Formula & Symmetry & System & Functional & Remark & Result & measured \\
\hline
tetragonal ScZr$_{2}$TaO$_{8}$ & I$\bar{4}$, No. 82 & - & PBE & - & E$_{form}$ -3.3 eV/atom & - \\
rhombohedral InAuSb$_{2}$ & R3m, No. 160 & - & PBE+D3(BJ) & - & cell volume per atom 32 Å³ per atom & - \\
D019 MgCd$_{3}$ & - & - & r2SCAN+SOC & - & cell volume per atom 21 Å³ per atom & volume 21.22 Å³/atom (diffraction) \\
Ca2TiMoO6 & I4/m & on the lattice of Sr2TiMoO6 & PBE & doubtful & net magnetic moment μ 0.1 μB/atom & - \\
PbNb2O6 & R3 & - & PET-OMAD-S (machine-learned potential) & - & cell volume per atom 14 Å³ per atom & PbNb2O6 (R3m): volume 13.62 Å³/atom (diffraction) \\
orthorhombic HfNb$_{3}$N$_{4}$ & Imm2, No. 44 & +1% (100) biaxial strain & PBEsol & - & density of states N(E) averaged over approximately E$_{F}$ ± 0.2 eV 0.341 states/eV per atom; E(ε) − E(0) 4.262 meV per atom; half-trace of the in-plane stress tensor (compression negative) 6.480 GPa & - \\
B1 barium selenide & - & P = 1.5 GPa & PET-OMat-S (machine-learned potential) & without LO-TO splitting & maximum zone-center phonon frequency (no LO-TO splitting) 108 cm-1 & BaSe (Fm-3m) at ambient pressure: highest zone-centre phonon 100 cm⁻¹ (infrared reflection TO mode) \\
Cs2RbGe3I9 & P-3m1 & - & PET-OMAD-S (machine-learned potential) & - & lowest optical phonon frequency at Γ (imaginary shown as negative) -74.24 cm-1 & - \\
monoclinic Ti$_{2}$W$_{3}$Cu & C2, No. 5 & P = 3 GPa & PBEsol & - & lattice constant a 5.118 Å; cell length b 8.021 Å; cell parameter along the c axis 4.967 Å; density 13.05 g cm⁻³; mean NN distance 2.614 Å; minimum first-shell coordination distance d$_{min}$ of W 2.608 Å & - \\
orthorhombic Co$_{2}$NiSi$_{6}$ & Immm, No. 71 & P = 8 GPa & PBEsol & - & maximum first-shell bond length around silicon 2.655 Å; change in cell volume -3.814 % & - \\
rhombohedral CuTlO$_{2}$ & R$\bar{3}$m, No. 166 & - & PBE & - & density 9.755 g cm⁻³; lattice constant a 3.335 Å & - \\
cubic CoNi$_{3}$Al$_{4}$ & Im$\bar{3}$m, No. 229 & - & r2SCAN & - & density of states N(E) averaged over approximately E$_{F}$ ± 0.2 eV 0.350 states/eV per atom; near-E$_{F}$ spin polarization -15.75 %; maximum atom-resolved spin moment 1.196 μ_B & - \\
Li3PS4 & I-42m & at 2.5 GPa & PBEsol & without LO-TO splitting & maximum zone-center phonon frequency (no LO-TO splitting) 543 cm-1 & - \\
hcp ruthenium & - & ε$_{biax}$ = +2.25% in the (10$\bar{1}$0) plane, all other strains zero & PBE & - & density of states N(E) averaged over approximately E$_{F}$ ± 0.2 eV 0.908 states/eV per atom; average Fermi velocity 5.923 10⁵ m/s; E(ε) − E(0) 30.84 meV per atom; half-trace of the in-plane stress tensor (compression negative) 15.31 GPa & - \\
tetragonal Y$_{2}$PtZn & P4/mmm, No. 123 & - & SevenNet-l3i5 (machine-learned potential) & - & cell volume per atom 22 Å³ per atom & - \\
cubic Ag$_{2}$YAuCl$_{6}$ & Fm$\bar{3}$m, No. 225 & - & MS2 & doubtful & density of states N(E) averaged over approximately E$_{F}$ ± 0.2 eV 0.142 states/eV per atom & - \\
tetragonal RuCoNiSi$_{6}$ & I4mm, No. 107 & - & PBE & - & cell volume per atom 14 Å³ per atom & - \\
tetragonal BaMnSb$_{2}$ & I4/mmm, No. 139 & - & PET-OMat-S (machine-learned potential) & - & cell volume per atom 31 Å³ per atom & volume 31.22 Å³/atom (diffraction) \\
body-centered cubic magnesium & - & - & EAM (force field) & - & cell volume per atom 23 Å³ per atom & Mg (P63/mmc): volume 23.24 Å³/atom (diffraction) \\
monoclinic Fe$_{3}$Ni$_{3}$AsP$_{2}$ & Pm, No. 6 & - & MACE-MPA-0 (machine-learned potential) & - & cell volume per atom 11 Å³ per atom & - \\
tetragonal vanadyl molybdate & I4mm, No. 107 & P = 5 GPa & r2SCAN & - & density of states N(E) averaged over approximately E$_{F}$ ± 0.2 eV 0.274 states/eV per atom & - \\
hexagonal Ge$_{3}$Sn$_{3}$N$_{8}$ & P$\bar{6}$, No. 174 & - & PBEsol & - & cell volume per atom 14 Å³ per atom & - \\
orthorhombic TiNbSi$_{2}$ & Pmmm, No. 47 & [010] axis strained uniaxially by +1.5% & LDA & - & density of states N(E) averaged over approximately E$_{F}$ ± 0.2 eV 0.596 states/eV per atom; average Fermi velocity 4.541 10⁵ m/s; E(ε) − E(0) 1.314 meV per atom; tension-positive uniaxial stress 1.825 GPa & - \\
rutile manganese dioxide & - & -1% (001) biaxial strain & LDA+U & - & maximum atom-resolved spin moment 2.473 μ_B & unstrained MnO2 (rutile, P42/mnm): ordered moment 2.34 μB (for Mn, neutron scattering) \\